Simulation summary

1. Sc2YAlO6 (space group P-6m2): HSE06 calculated smallest direct gap 5.071 eV
2. SnSi2O6 (space group C2), +3.6% shear strain between [001] and [010]: PBE0@PBE calculated smallest direct gap 6.195 eV
3. In2SeS (space group P-6m2), -1% uniaxial strain along [11-20]: HSE06 calculated smallest direct gap 1.192 eV
4. LiZnPS4 (space group I-4), (001) in-plane biaxial strain of -1.5%: r2SCAN calculated smallest direct gap 3.338 eV
5. Sc3GaN4 (space group Pm): HSE06 calculated smallest direct gap 2.388 eV
6. GeSi7 (space group P-43m): PBE0 calculated smallest direct gap 1.653 eV
7. Ba2ZrTiO6 (space group Fm-3m), at a pressure of 5 GPa: HSE06 calculated smallest direct gap 3.800 eV
8. MgHf2O5 (space group Cmcm), -1.6% uniaxial strain along [010]: PBE0@PBE calculated smallest direct gap 7.429 eV
9. CdZrCSe (space group P3m1), +2% uniaxial strain along [0001]: HSE06 calculated smallest direct gap 1.696 eV
10. Ge3Si3N8 (space group R3), (10-10) in-plane biaxial strain of -0.8%: PBE0@PBE calculated smallest direct gap 5.502 eV
11. GaAlAs2 (space group P3m1), (0001) in-plane biaxial strain of +2.4%: HSE06@PBE calculated smallest direct gap 1.329 eV
12. beta-Ge3N4 (space group P63/m), (0001) in-plane biaxial strain of +3%: LDA calculated smallest direct gap 1.079 eV
13. ZrSSe, 2D slab, cell parameters taken from SnSSe: HSEsol calculated smallest direct gap 1.394 eV
14. SrHfO3 (space group Cmcm): LDA calculated smallest direct gap 3.891 eV; vs observed: SrHfO3 (Pnma): band gap 6.1 eV (film, spectroscopic ellipsometry)
15. ZnAl2S4 (space group I-4): HSE06@PBE calculated smallest direct gap 4.329 eV
16. ZrTi3O8 (space group C2/m), (001) in-plane biaxial strain of +2%: GFN1-xTB (tight binding) calculated smallest direct gap 1.468 eV